NaGaVO4 (space group I-4, tetragonal) by HSE => theoretical energy band gap 2.56 eV
AuHg2AlS4 (space group I-42m, tetragonal) by LDA => theoretical energy band gap 0.00 eV
MgZnO2 (space group P-6m2, hexagonal), +1% biaxial strain in the (10-10) plane by DD-RSH-CAM => theoretical energy band gap 4.56 eV; vs experiment: MgZnO2 (alloy, P63mc): band gap 4.5 eV (film)
Cu3AlNi2O6 (space group C2/m, monoclinic) by HSE03 (remark: doubtful: this method may have relaxed the cell to another structure than the given one) => theoretical energy band gap 0.48 eV
AgCu2PS4 (space group Pmn21), +0.8% uniaxial strain along [010] by HSE => theoretical energy band gap 2.44 eV
TaNb (space group P21/m, monoclinic) by GGA-PBEsol => theoretical energy band gap 0.00 eV
AuCuIn4 (space group P4/mmm, tetragonal) by r²SCAN+SOC => theoretical energy band gap 0.00 eV
MgCu2SiTe4 (space group I-42m, tetragonal) by PBE0 => theoretical energy band gap 2.29 eV
Ca2SeTe (space group P4/mmm, tetragonal) by HSE => theoretical energy band gap 2.60 eV
L21 MnPd2In, +0.75% biaxial strain in the (001) plane by HSE => theoretical energy band gap 0.00 eV
Cu2GaBTe4 (space group I-4, tetragonal) by r²SCANh => theoretical energy band gap 1.62 eV
GaBAs2 (space group P3m1, trigonal), +1.2% biaxial strain in the (0001) plane by HSE03 => theoretical energy band gap 0.60 eV